## rhombohedral NaFeS2 (#160)
DFT (r2SCAN) results
volume: 18.5 Å³/atom
measured: NaFeS2 (I222): volume 22.84 Å³/atom (diffraction)

## monoclinic La4C2Cl5 (#10)
r²SCAN+rVV10 results
volume: 25.2 Å³/atom